Calculated properties

harmonic transition-state theory on rev-vdW-DF2 gives the NH3* + Cl* → NH2* + HCl* step on the (110) surface of NiAl with mixed Al/Ni termination (remark: this method missed its lab check on barriers) a log10 of the forward rate constant in s⁻¹ (200 °C, per site at unit coverages) of -1.7, a log10 of the forward rate constant in s⁻¹ (300 °C, per site at unit coverages) of 0.7, a log10 of the forward rate constant in s⁻¹ (400 °C, per site at unit coverages) of 2.3 and a log10 of the backward rate constant in s⁻¹ (300 °C, per site at unit coverages) of 10.1.

r²SCAN-D4//ωB97X-D3(BJ) gives dissociative ionization of gas-phase TaCl4(NSi2H6) by electron impact to give TaCl3(NSi2H6)⁺ + Cl + 2e⁻ (remark: not checked against measurements) a thermochemical threshold energy at 0 K of 10.30 eV.

rev-vdW-DF2//r²SCAN+rVV10 gives the reaction Ru(tmm)(CO)3 → C7H5O3Ru* + H* (by C-H scission; Ru(tmm)(CO)3 = tricarbonyl(trimethylenemethane)ruthenium) at a full inhibitor layer of ethanol (bound by EtOH → C2H5O* + ½ H2; 5.7 per nm²) on bare Ru(0001) (1.57 nm² cell) (remark: not checked against measurements; an unconfirmed saddle; the inhibitors move aside, over an unknown barrier) a transition-state energy (relative to the separated reactants) of 0.96 eV, an activation barrier (from the adsorbed state) of 1.33 eV and a shift of the transition-state energy by the inhibitor (inhibited less uninhibited surface, each at its best site) of 4.00 eV.

r²SCAN ΔSCF on r²SCAN+rVV10 geometries predicts that a surface Hf atom (bonded to 4 F and 4 O; 2.3 Å below the adsorbate-free surface's top heavy atom) beside intact adsorbed MoO2Cl2 on fluorinated (-111) facet of m-HfO2 (θ_F = 18.3 nm⁻²) (surface coverage 0.76 nm⁻²) (remark: its lab check passed, but had no case like this; the surface is metastable, as it has a lower form; its calibration, in a metal, may not carry over; a bond of the surface opens; less sure for a transition metal in a compound) has a core-level Hf 4f7/2 binding energy (from the vacuum level of the adsorbate-free surface, calibrated to one measured line) of 24.90 eV.

r²SCAN + T-matrix and Boltzmann transport predicts that cobalt replacing carbon (CoC) in 4H-SiC (4H, C(k) site, q = +1, off-center Co (vacancy-interstitial-like), no phonon-carrier scattering, n_def = 1×10²⁰ cm⁻³, orientational average) (remark: this method missed its lab check on dopants that give free carriers; the defect's scattering is probably a little low) has a lattice thermal conductivity at 300 K (free paths limited by boundaries to 20 nm) of 22.3 W/(m K), a lattice thermal conductivity at 300 K (free paths limited by boundaries to 100 nm) of 42.2 W/(m K) and a lattice thermal conductivity at 300 K (free paths limited by boundaries to 1000 nm) of 65.5 W/(m K).

B2GP-PLYP-D3(BJ)//ωB97X-D3(BJ) predicts that the gas-phase ion-pair formation e⁻ + MnO2 → MnO⁺ + O⁻ + e⁻ (remark: not checked against measurements; spin-contaminated) has a thermochemical threshold energy at 0 K of 11.26 eV.

DFT-r2SCAN predicts that purple plague (AuAl2) (Fm-3m) has a lattice constant a of 6.012 Å. In experiments on it, a = 5.999 Å (XRD).

LAK gives Li2AgPb (F-43m) (at the r2SCAN equilibrium geometry) a mean Fermi velocity of 10.9 ×10⁵ m/s.

scalar-relativistic MP2 predicts that the isolated neutral Li–Au diatomic system (pair energy minus the sum of the isolated-atom energies, lowest state found) (remark: not checked against measurements) has an interaction energy (1.5 Å apart) of 1.158 eV, an interaction energy (1.6 Å apart) of -0.438 eV and an interaction energy (1.8 Å apart) of -2.268 eV.

r²SCAN+rVV10 predicts that TaCl5 adsorption on TiN(111) carrying a complete O overlayer in the positions of the next N plane (adsorbed as the whole molecule, 1.08 per square nanometre) (remark: an idealized termination) has a shortest nonbonded distance from adsorbate Ta to surface O of 3.42 Å and a largest change in Ta-Cl bond length on adsorption of 0.041 Å.

B2GP-PLYP-D3(BJ)//ωB97X-D3(BJ) gives the gas-phase dissociation SiF3(hfac) → SiF2(hfac) + F (hfac: hexafluoroacetylacetonato) (remark: not checked against measurements) a bond dissociation energy at 0 K of 4.50 eV.

r²SCAN+rVV10 gives wurtzite AlN with Ga on 16.7% of the cation sites and Y on 16.7% of the cation sites (stress-free, one quasi-random Al32Ga8Y8N48 cell) a mean Bader charge of Al of 2.49 e, a mean Bader charge of Ga of 1.62 e, a mean Bader charge of Y of 1.97 e and a mean Bader charge of N of -2.26 e.

r²SCAN-D4//ωB97X-D3(BJ) predicts that the gas-phase dissociative ionization e⁻ + Rh(CO)(PMe3) → Rh(CO)⁺ + PMe3 + 2 e⁻ (remark: not checked against measurements) has a thermochemical threshold energy at 0 K of 9.86 eV.

BEEF-vdW on rev-vdW-DF2 geometries gives an ordered monolayer of the thiol C12H10S (R-SH → RS* + ½ H2, R = biphenyl-4-yl) on bare Pt(111) (remark: not checked against measurements; a small difference, which magnifies errors) a reaction energy per added molecule (on going from 3.75 to 4.28 per nm², negative if favourable) of -0.5 eV and a reaction energy per added molecule (on going from 4.28 to 5.00 per nm², negative if favourable) of 1.5 eV.

DFT-PBEsol predicts that interstitial O at the coincidence interface of tetragonal MoSi2(110) with Ru(0001) (solute coverage 1 atom per 1.24 nm², 7:19 coincidence cell, 4.2° rotation, Ru strained 1.6% and 1.3%) (remark: the same calculation in r2SCAN missed its lab check; an idealized interface, with no sites tried inside the Ru; the conductor would break within itself first) has a Rice-Wang change in the work of separation per solute atom (negative if embrittling) (solute on the MoSi2 fracture surface) of -3.02 eV.

rev-vdW-DF2 predicts that the band of the rock of CH3 bonded to C (mixed with the rock of CH3 bonded to N; the 2nd highest in wavenumber of 4 such; 4 modes per cell) at the reacting site after the step O-H* + Hf(NEtMe)4 → O-Hf(NEtMe)3* + HNEtMe on amorphous SiO2 with 4.1 OH per nm² (1.5 nm² cell) (remark: not checked against measurements; one small patch, and a learned potential made the glass; the product may have lower forms) has an infrared intensity (per cell, field normal to the surface) of 15 km/mol.

rev-vdW-DF2 predicts that the reaction Ni(CH2CHCH2)(CH2CCH2)* → Ni(CH2CHCH2)* + CH2CCH2* on Si-terminated NiSi2(111) (remark: this method missed its lab check) has an activation barrier from the adsorbed reactant of 0.66 eV.

rev-vdW-DF2//r²SCAN+rVV10 gives the reaction In(CH3)3(g) → In(CH3)2* + CH3* (dissociative adsorption; In(CH3)2 goes to the N atom and CH3 to the Al atom) at two bonded surface atoms (bare Al and bare N) on clean AlN(11-20) (1.07 nm² cell) (remark: r2SCAN+rVV10 missed its lab check on barriers; a lower path may exist; the saddle covers only part of the step) an activation barrier (from the adsorbed state) of 0.32 eV and a transition-state energy (relative to the separated reactants) of -1.62 eV.

B3LYP-D4/C-PCM gives the first transition state in the aqueous cleavage of the In-O bond of [In(OH)3-OSi(OH)3]⁻ (a cluster model of a silicate of In) by F⁻ (3 further explicit waters, etchant at 1 mol/L, a path on which the metal first binds the new group; at this point: In-F forms) (remark: continuum solvation is poor at so high a charge) a In-O distance (bond to the leaving group) of 2.079 Å, a magnitude of the imaginary frequency of 91 cm-1, a In-F distance (forming bond) of 2.752 Å and an angle between the forming bond and the bond to the leaving group of 79 degrees.

ωB97M-V//ωB97X-D3(BJ) gives the gas-phase dissociative electron attachment e⁻ + InH2(NHMe) → InH(NHMe)⁻ + H (remark: not checked against measurements) a thermochemical threshold energy at 0 K of 1.52 eV.

DD-r²SCAN gives Ge on N's site in β-Si3N4 (P63/m) (in its lowest form at each charge) (remark: its two charges lie on unlike sites or axes; not checked against measurements) a transition level above valence band (+1/-1) of 3.66 eV, a pressure coefficient of the transition level's height above the valence band (+1/-1) of -11 meV/GPa and a pressure coefficient of the transition level's depth below the conduction band (+1/-1) of 26 meV/GPa.

DFT (LDA) gives a B1-MgO/B1-BeO (111) superlattice (stress-free C2/m phase, 5/1 cation-plane repeat, pseudocubic a ≤ b ≤ c, monodomain, clamped (constant strain) at 0 K) (remark: not checked against measurements; r2SCAN+rVV10 misses the rise in permittivity seen in real (Be,Mg)O films) a permittivity between fields of ±1 MV/cm (normal to the layers) of 8.73, a polarization induced by 1 MV/cm (normal to the layers) of 0.68 μC/cm² and an energy density stored at 1 MV/cm (normal to the layers) of 0.34 J/cm³.

r²SCAN+rVV10 predicts that Pca21-phase ZrO2 doped with 12.5% Y and 6.25% Ce (cation-site basis) and containing 3.12% compensating O vacancies (O-site basis) (mechanically free, single Zr26Y4Ce2O62 SQS, monodomain, long axis as 1, polarization as 3, sign of P taken from the fluorite reference) (remark: not checked against measurements; the polar phase is strongly distorted) has a piezoelectric constant e33 of -0.37 C/m², a piezoelectric constant e31 of 0.37 C/m², a piezoelectric constant e32 of -0.72 C/m², a piezoelectric constant e15 of 0.09 C/m² and a piezoelectric constant e24 of 0.90 C/m².

ωB97M-V//ωB97X-D3(BJ) gives the gas-phase dissociation Al(iPr)Cl2⁻ → Al(iPr)Cl + Cl⁻ (remark: not checked against measurements) a dissociation energy at 0 K of 2.33 eV.

r²SCAN + transition-state theory predicts that an O vacancy in amorphous InGaZnO4 of low density (5.24 g/cm³) (168-atom sample no. 4) (remark: a learned potential made the glass; not checked against measurements) has an activation energy of the defect's diffusivity (charge +2, 100 to 400 °C) of 1.50 eV and a log10 of the diffusivity's Arrhenius prefactor in cm²/s (charge +2, 100 to 400 °C) of -3.2.

transition-state theory on optB88-vdW//r²SCAN+rVV10 (no better than guessing on published processes) gives the initial uptake of tetrakis(dimethylamido)titanium after the inhibitor acetic acid (100 Pa; a layer with a one-molecule gap in each cell wherever it stays) on clean Ru(0001) vs. amorphous SiO2 with 4.1 OH/nm² (10 Pa precursor partial pressure) (remark: r2SCAN+rVV10 missed its lab check on sticking probabilities; first steps on ideal surfaces, not a film's selectivity; one patch of a glass that a learned potential made; the slab has a lower form; this approach missed its lab check on selectivity; uptake on Ru(0001) is rough; uptake on SiO2 is rough) a log10 of the uptake rate on Ru(0001) over that on SiO2 (150 °C) of -17.2.

B2GP-PLYP-D3(BJ)//ωB97X-D3(BJ) predicts that the gas-phase ion-pair formation e⁻ + Sn(vinyl)3 → Sn(vinyl)2⁺ + C2H3⁻ + e⁻ (remark: not checked against measurements) has a thermochemical threshold energy at 0 K of 8.94 eV.

RPBE on rescaled r²SCAN geometries predicts that a free-standing 0.68 nm thick (110) film of MoSi2 (I4/mmm) (3 atomic layers, with 5.6 H atoms/nm² adsorbed in an ordered layer on the top face) (remark: not checked against measurements) has an adsorption energy per H atom (against ½ H2, negative if bound, without zero-point energy) of 0.02 eV.

PBEsol on rescaled r²SCAN geometries gives F trapped at a vacancy of Cu in CuAl2 (I4/mcm) (F coordinated by 2 Al, vacancy formation energy included, F referenced to F2 gas and removed Cu to elemental Cu) (remark: not checked against measurements; a site further from the vacancy may bind it more) a solution energy (without zero-point energy) of -1.66 eV and a solution energy (with zero-point energy from r2SCAN) of -1.64 eV.

DFT-r2SCAN predicts that polar orthorhombic (Pca21) HfO2 with Dy on 6.25% of the cation sites and compensating vacancies on 1.56% of the O sites (stress-free, one quasi-random Hf30Dy2O63 cell, uniform polarization reversal with the polar and spacer layers swapping roles) (remark: the same calculation in r2SCAN+rVV10 missed its lab check; another path to the same state is lower; real films switch at far lower fields) has an intrinsic coercive field from the path's steepest slope (forward) of 13.7 MV/cm and an intrinsic coercive field from the path's steepest slope (backward) of 11.5 MV/cm.

scalar-relativistic CCSD(T) gives the isolated neutral He–Rb diatomic system (pair energy minus the sum of the isolated-atom energies, lowest state found) (remark: not checked against measurements) an interaction energy (1.3 Å apart) of 9.764 eV, an interaction energy (1.4 Å apart) of 6.982 eV, an interaction energy (1.5 Å apart) of 4.964 eV, an interaction energy (1.6 Å apart) of 3.516 eV, an interaction energy (1.8 Å apart) of 1.762 eV and an interaction energy (2 Å apart) of 0.903 eV.

LAK + Boltzmann transport with a constant mean free path predicts that BaSn3 (P6_3/mmc) (at the r2SCAN equilibrium geometry) (remark: not checked against measurements) has a transverse orbital magnetoresistance Δρ/ρ (averaged over three axes, with field times mean free path at 100 T nm) of 3.0 %, a transverse orbital magnetoresistance Δρ/ρ (averaged over three axes, with field times mean free path at 1000 T nm) of 60 %, a longitudinal orbital magnetoresistance Δρ/ρ (averaged over three axes, with field times mean free path at 100 T nm) of 1.5 % and a longitudinal orbital magnetoresistance Δρ/ρ (averaged over three axes, with field times mean free path at 1000 T nm) of 24 %.